Within r²SCAN, orthorhombic Cd6S5Se (Pmmm) is found to have a calculated max. energy gap near EF of 0.461 eV and a calculated highest occupied to lowest unoccupied eigenvalue gap of 0.461 eV.
monoclinic Ga2In3P3Sb2 (Cm) was studied in revPBE0, where its calculated max. energy gap near EF equals 1.264 eV and its calculated highest occupied to lowest unoccupied eigenvalue gap equals 1.264 eV.
orthorhombic GaKSb4 (Pnma) was studied in HSE06, where its calculated max. energy gap near EF equals 0.798 eV and its calculated highest occupied to lowest unoccupied eigenvalue gap equals 0.798 eV.
Within RS-DDH, CaTi2O4-type magnesium aluminium oxide is found to have a calculated max. energy gap near EF of 8.601 eV and a calculated highest occupied to lowest unoccupied eigenvalue gap of 8.601 eV.
Al5NAs4 (Cm) was studied in GGA-PBEsol, where its calculated max. energy gap near EF equals 0.506 eV and its calculated highest occupied to lowest unoccupied eigenvalue gap equals 0.506 eV.
Within r²SCAN, the point defect Cd(Ga) (site 4 of 4) in rhombohedral Al2Ga4BP7 (R3m) (1 in 16) (remark: doubtful: the moment doesn't fit the electron count, so bands are partly filled on this k-mesh) is found to have a calculated max. energy gap near EF of 0.598 eV and a calculated highest occupied to lowest unoccupied eigenvalue gap of 0.000 eV.
In the lab, ZnMoO4 (P2/c) shows a band gap of 3.17 eV (powder, diffuse reflectance). monoclinic ZnMoO4 (zinc molybdenum oxide) (P2/c) was studied in DSH, where its calculated max. energy gap near EF equals 4.283 eV and its calculated highest occupied to lowest unoccupied eigenvalue gap equals 4.283 eV.
triclinic Bi3Sb3Se2Te7 (P1) was studied in r2SCANh, where its calculated max. energy gap near EF equals 0.900 eV and its calculated highest occupied to lowest unoccupied eigenvalue gap equals 0.900 eV.
Within HSEsol, the neutral point defect Na(Sn) (3-fold site) in rhombohedral Sn2NaKCl6 (R3) (30-atom cell) is found to have a calculated max. energy gap near EF of 2.454 eV and a calculated highest occupied to lowest unoccupied eigenvalue gap of 0.000 eV.
As measured, Al0.5In0.5P (alloy, F-43m) has a smallest direct gap of 2.61 eV (film, 6e+17 carriers per cm³, p-type cladding layer in laser structure, photoreflectance). A neutral Ar interstitial in InAlP2 (P-4m2) (32-atom cell) was studied in HSE06@PBE, where its calculated max. energy gap near EF equals 2.254 eV and its calculated highest occupied to lowest unoccupied eigenvalue gap equals 2.254 eV.
As measured, Si0.8Ge0.2 (alloy, amorphous) has an optical gap of 1.62 eV (film, hydrogenated (a-Si1-xGex:H), glow discharge). The neutral point defect V(Si) (site 2 of 5) in tetragonal GeSi4 (I-4m2) (50-atom cell) was studied in AM05, where its calculated max. energy gap near EF equals 0.317 eV and its calculated highest occupied to lowest unoccupied eigenvalue gap equals 0.000 eV.
Within r²SCAN, the point defect Se(O) (site 4 of 4) in orthorhombic Al4SnO7 (Pmn2_1) (1 in 28) (remark: doubtful: the cell isn't fully relaxed) is found to have a calculated max. energy gap near EF of 3.856 eV and a calculated highest occupied to lowest unoccupied eigenvalue gap of 3.856 eV.
Within HSE06+D3(BJ), the point defect Se(Br) in trigonal Sr2TeBr2 (P-3m1) (1 in 12) is found to have a calculated max. energy gap near EF of 2.526 eV, a calculated highest occupied to lowest unoccupied eigenvalue gap of 0.992 eV, a net magnetic moment of the simulation cell (spin only) of 1 μ_B and a highest spin moment of any atom of 0.453 μ_B.
In the lab, undoped SnS1.6Se0.4 (alloy, P-3m1) shows a band gap of 1.9 eV (300 K, piezoreflectance). Br substituting for S (site 3 of 4) in Sn5S8Se2 (P-3m1) (1 in 24) was studied in HSE06+D3(BJ) (remark: doubtful), where its calculated max. energy gap near EF equals 1.246 eV, its net magnetic moment of the simulation cell (spin only) equals 0.500 μ_B and its highest spin moment of any atom equals 0.057 μ_B.
In experiments on BaNb2O6 (C2221), the band gap is 3.84 eV (powder, diffuse reflectance). orthorhombic BaNb2O6 (barium metaniobate) (Pbam) was studied in DD-RSH-CAM, where its calculated max. energy gap near EF equals 5.167 eV and its calculated highest occupied to lowest unoccupied eigenvalue gap equals 5.167 eV.
The point defect Sn(Si) in orthorhombic zinc silicon nitride (1 in 8) was studied in DD-RSH-CAM, where its calculated max. energy gap near EF equals 5.075 eV and its calculated highest occupied to lowest unoccupied eigenvalue gap equals 5.075 eV.